formula, symmetry, system, method, remark, result, expt.
dissociation of adsorbed SiH2I into SiH2* and I* on Si-terminated Mo3Si(110), -, -, rev-vdW-DF2, -, r(Si···I) of the scissile bond in the transition structure 3.28 Å; magnitude of the imaginary frequency at the transition state in the rigid-slab approximation 91 1/cm; q_Bader(ads) at the TS -0.31 e; ZPE correction to the forward barrier -0.02 eV, -
the reaction TiF4* + H* → TiF3* + HF* on N/Ti-terminated TiN(100), -, -, rev-vdW-DF2, this method missed its lab check; freeing the products takes more than this barrier; a reactant or product has no intact minimum, activation barrier with respect to the separately adsorbed reactants 2.13 eV, -
YNi2Si2, I4/mmm, -, r²SCAN, -, length of lattice vector a 3.9479 Å; c 9.4912 Å, "a = 3.963, c = 9.544 Å (powder X-ray diffraction)"
"(CH3)3CNH2* on NH-precovered Rh(111), 7.9 NH nm⁻²", -, supercell area of 1.01 nm², optB88-vdW//rev-vdW-DF2, the same calculation in rev-vdW-DF2 missed its lab check on clean surfaces, adsorption energy E_ads (negative = bound) -0.68 eV, -
unimolecular decomposition of CBrI(g) to CI(g) and Br(g), -, -, ωB97M-V//ωB97X-D3(BJ), not checked against measurements, 0 K bond dissociation energy 2.68 eV, -
W(110) (clean surface), -, "reaction HfCp(NMe2)3 → Hf(C5H5)(NMe2)2* + NMe2* (HfCp(NMe2)3 = (cyclopentadienyl)tris(dimethylamido)hafnium) at a full inhibitor layer of butylamine (bound by BuNH2 → C4H10N* + ½ H2; 6.1 per nm²), less one molecule per cell,, 10 Pa gas pressure, 1.48 nm² cell", transition-state theory on rev-vdW-DF2//r2SCAN+rVV10, "not checked against measurements; from a constrained structure, not a true saddle; with estimated vibrations", "log10 of the first-order rate constant for reaction of the adsorbed species, in s⁻¹, at 250 °C -65.6", -
gas-phase reaction Se(NEt2)2 + NH3 → Se(NH2)(NEt2) + HNEt2, -, -, ωB97M-V//PBE0-D3(BJ), not checked against measurements, ΔH_298K for the reaction 11.4 kJ/mol; Gibbs free energy of reaction at 298 K and 1 bar 1 kJ/mol; Gibbs free energy of reaction at 500 K and 1 bar -7 kJ/mol; Gibbs free energy of reaction at 700 K and 1 bar -15 kJ/mol, -
amorphous HfO2 surface with an OH density of 6.7 nm⁻², -, "reaction Ti(NMe2)4 → Ti(NMe2)3* + NMe2* (Ti(NMe2)4 = tetrakis(dimethylamido)titanium), 10 Pa gas pressure, 1.19 nm² cell", transition-state theory on optB88-vdW//r2SCAN+rVV10, "r2SCAN+rVV10 missed its lab check on sticking probabilities; a lower path may exist; includes a rearrangement of the surface; one patch of a glass that a learned potential made; the product can fall back, so it assumes a further step that takes 1 s; with estimated vibrations", "base-10 logarithm of the per-site net rate in s⁻¹ at 150 °C, assuming no competing reactions -11.1; base-10 logarithm of the per-site net rate in s⁻¹ at 250 °C, assuming no competing reactions -12.1; base-10 logarithm of the per-site net rate in s⁻¹ at 350 °C, assuming no competing reactions -13.2; base-10 logarithm of the per-site net rate in s⁻¹ at 450 °C, assuming no competing reactions -14.0", -
low quartz (SiO2), -, "O–P defect pair (O_i–P_Si), lowest formation energy configuration for each q", DD-r2SCAN, not checked against measurements, "lowest of the three principal elastic dipole components, charge +1, Fermi level pinned to the VBM (positive = lattice dilation) -3.8 eV; intermediate principal value of the elastic dipole tensor (positive = expansive) for charge state +1, Fermi level at the VBM -2.2 eV; highest principal component of the elastic dipole tensor, P_max (charge state +1, Fermi level at the valence band maximum, positive for expansion of the host) 10.3 eV", -
transition state of the gas-phase silylation Pt(CH3)2(cod) + SiH4 → Pt(SiH3)(CH3)(cod) + CH4, -, "singlet path, step 2 of 2; cod: 1,5-cyclooctadiene", ωB97X-D3(BJ), -, H-C internuclear distance for the bond formed in going from reactants to products 1.56 Å; H-C MBO (bond formed on reaction) 0.40, -
Σ13 (320)[001] symmetric tilt grain boundary in rock-salt MgO, -, -, GGA-PBEsol, not checked against measurements, work of separation of the interface 1.49 J m-2, -
am-InGaZnO4, -, "O atom (bonded to 1 In, 1 Ga and 1 Zn; 3.26 Å from the defect) at an O vacancy (charge 0; the missing O was bonded to 3 In and 1 Ga; nearest metals In at 1.7 Å, In at 2.2 Å, Ga at 2.2 Å, In at 2.3 Å and Ga at 3.5 Å)", LAK on r2SCAN geometries, such values missed their lab check; a learned potential made the glass; it may ionize in a larger cell, C_Q (e²qQ/h) of ¹⁷O 4.59 MHz, -